Formula & Space group & System & Theory & Atomic volume [Å3/atom] & measured \\
\hline
tantala & Cmmm & - & r2SCAN meta-GGA & 13.9 & Ta2O5 (Pmmm): volume = 12.73 Å³/atom (diffraction) \\
ordered Ge$_{0.5}$Si$_{0.5}$C & P3m1 & - & DFT (PBEsol) & 11.1 & - \\
Ag1 Al1 Co1 Ir1 & F-43m & - & PET-OMat-S (machine-learned potential) & 14.2 & - \\
MgZnO2 & C2/m & - & MACE-MPA-0 (machine-learned potential) & 9.9 & - \\
BaPbTiSnO6 & P42/mmc & - & DFT (PBE) & 13.5 & - \\
BaSrTi2O6 & Fm-3m & - & CHGNet 0.3.0 (machine-learned potential) & 12.7 & - \\
ordered W$_{0.75}$Mo$_{0.25}$O$_3$ & Cm & - & r2SCAN meta-GGA & 14.0 & - \\
Mo2 S3 Se5 W2 & P3m1 & - & PBE+D3(BJ) & 18.8 & - \\
Mg1 O3 Zn2 & C2/m & biaxially strained by +1.5% in the (001) plane & rigid-ion Morse (force field) & 9.4 & - \\
Ga2AlAs3 & P-4m2 & +3% biaxial strain in the (110) plane & DFT (PBEsol) & 23.7 & - \\
Pb1 S1 Se1 Sn1 & R3m & - & DFT (PBE) & 27.6 & - \\
KTaO3 & Pm-3m & -1.2% biaxial strain in the (001) plane & PET-OMat-S (machine-learned potential) & 12.8 & unstrained KTaO3 (Pm-3m): volume = 12.69 Å³/atom (298 K, diffraction) \\
Lu4PdGe8 & Pmm2 & at 5 GPa & SevenNet-l3i5 (machine-learned potential) & 18.9 & - \\
Ti3SiO8 & P2/m & - & DFT (PBEsol) & 9.7 & - \\
YScSi2O7 & C2 & - & PET-OMAD-S+D3(BJ) (machine-learned potential) & 11.9 & - \\
Mg3MnO4 & C2/m & +1.5% uniaxial strain along [001] & PET-OMat-S (machine-learned potential) & 10.2 & - \\
WMo3S8 & Pmm2 & +2% biaxial strain in the (010) plane & PET-OMAD-S+D3(BJ) (machine-learned potential) & 16.9 & - \\
Hf1 S3 Sn1 & Pnma & -1% [010] uniaxial strain & SevenNet-l3i5 (machine-learned potential) & 25.1 & unstrained Hf1 S3 Sn1 (Pnma): volume = 23.42 Å³/atom (diffraction) \\
Al2 In1 O6 Sc1 & R32 & ordered R32 structure with 0% unlike-atom pairs & MACE-MPA-0 (machine-learned potential) & 10.6 & - \\
C1 Sn2 Te6 & C222 & pressurized to 3 GPa & r2SCAN meta-GGA & 38.9 & - \\
NbWCo6 & P-6m2 & - & DFT (PBEsol) & 11.3 & - \\
Ga1 In2 P3 & Imm2 & -0.75% [100] uniaxial strain & MACE-MPA-0 (machine-learned potential) & 24.7 & - \\
orthorhombic tridymite (silicon dioxide) & C222$_1$ & - & MACE-MPA-0 (machine-learned potential) & 15.8 & volume = 15.08 Å³/atom (diffraction) \\
baddeleyite-type titania & P2$_1$/c & - & DFT-LDA & 9.3 & volume = 8.68 Å³/atom (diffraction) \\